Computed values

## Co2ZnSi (P4/mmm)
r2SCAN meta-GGA results
formation enthalpy: -0.27 eV per atom

## Tl4HfTiO10 (P21/m)
HSE06 hybrid DFT results
atomic volume: 13.2 A^3/atom

## Ge3As4 (P-43m)
HSE06 hybrid DFT results
computed energy gap: 0.64 eV

## Zn4Sb2Te3 (P2221), (250) surface
r²SCAN+rVV10 results
surface energy per unit area: 0.49 J/m^2

## body-centered cubic Ag3PO4
DD-r²SCANH with spin-orbit coupling results
difference between the lowest direct and fundamental band gaps (E_dir − Eg) in DD-r2SCANH: 0.13 eV

## Ni3PtGa3Al(10-11) slab (R3), ISPIN = 1
r2SCAN meta-GGA results
surface energy per unit area: 1.52 J/m^2

## MgAl2SiC3 (Pnma)
r2SCAN meta-GGA results
ρ_calc: 3.08 g/cm³
cohesion energy: 5.38 eV per atom

## Cd2Cr3IrS8 (R-3m)
r2SCAN meta-GGA results
largest local moment: 2.78 μ_B
Js: 0.00 T
energetic preference for ferromagnetism over the lowest-lying alternative ordering: -7 meV per magnetic atom

## NaLiAl3SbTe4 (P1)
derived from HSE06, and from the study of doping limits (r²SCAN+rVV10, against HSE06's band edges) results
Fermi energy range ΔEF between the two doping limits: 0.75 eV

## ordered NaSe0.5S0.5(11-20) slab (P-6m2)
r²SCAN+rVV10 results
surface energy per unit area: 0.50 J/m^2

## NiCrO4 (Cmcm)
r2SCAN meta-GGA results
largest local moment: 1.57 μ_B
Js: 0.00 T
energetic preference for ferromagnetism over the lowest-lying alternative ordering: -15 meV per magnetic atom

## CaLaTaO4F2 (C2/c)
r2SCAN meta-GGA results
formation enthalpy: -3.71 eV per atom

## CuCrO4 (P21/c)
r²SCAN+rVV10 results
remark: the magnetic order is undecided
net magnetization: 0.17 μ_B/atom

## NiIrSb2 (Pnnm)
r2SCAN meta-GGA results
incompressibility: 154 GPa

## Nb6I13F (Aea2)
r²SCAN+rVV10 results
formation enthalpy: -0.77 eV per atom

## Sb2SeBr4(102) slab (P1)
r²SCAN+rVV10 results
surface energy per unit area: 0.18 J/m^2

## MoTe2 (P-62c)
vdW-DF-cx results
atomic volume: 26.1 A^3/atom
lab value: MoTe2 (P63/mmc): volume 24.96 Å³/atom (diffraction)

## BaLaLuReSiO3 (P4/nmm)
r2SCAN meta-GGA results
ρ_calc: 8.39 g/cm³
cohesion energy: 6.32 eV per atom
DOS(EF): 0.214 per eV per atom

## Ba6Cd2As2S5 (R-3m), V_{S}⁰
r2SCAN meta-GGA results
vacancy-induced change in total magnetic moment: 0.92 μ_B

## Pr5InAs4 (Cmcm)
r²SCAN+rVV10 results
remark: 4f moments left out
net magnetization: 0.00 μ_B/atom

## ordered Mg0.5Hg0.5S (I-42d)
HSE06 hybrid DFT results
computed min. direct gap: 2.26 eV
computed Eg^SOC: 2.25 eV

## Sr5Bi3 (P63/mcm), face: (0 0 1)
r²SCAN+rVV10 results
proportion of the equilibrium crystal habit covered by {0001} faces: 4 %

## Ta5Ni13Pd2 (I4/mmm)
r2SCAN meta-GGA results
formation enthalpy: -0.34 eV per atom

## La2RuAl3(11-20) slab (P63/mmc)
r2SCAN meta-GGA results
surface energy per unit area: 1.23 J/m^2

## K3Sr2Ca2Bi3F20(001) slab (I41/amd)
r2SCAN meta-GGA results
surface energy per unit area: 0.30 J/m^2

## Ir5Si4 (P4/m)
r2SCAN meta-GGA results
atomic volume: 13.7 A^3/atom

## ordered Cd0.05Zn0.95SnN2 (P-4)
the study of doping limits (r²SCAN, against HSE06's band edges) results
p-type pinning energy relative to the VBM: 1.44 eV
n-type Fermi-level limit below EC: -1.36 eV

## ordered Mg0.5Cd0.5Se (P-4m2)
r²SCAN+rVV10 results
atomic volume: 27.1 A^3/atom

## Mn2Ni3Si(21-30) slab (P63/mmc)
r2SCAN meta-GGA results
surface energy per unit area: 2.31 J/m^2

## Zn4ReN5 (Cc)
HSE06 hybrid DFT results
atomic volume: 12.4 A^3/atom

## Ag16PbMg7Ge8Se32(100) slab (P-4)
r2SCAN meta-GGA results
surface energy per unit area: 0.37 J/m^2

## MnFe3Co4 (Im-3m)
r2SCAN meta-GGA results
rigidity modulus: 126 GPa
Young's modulus E: 314 GPa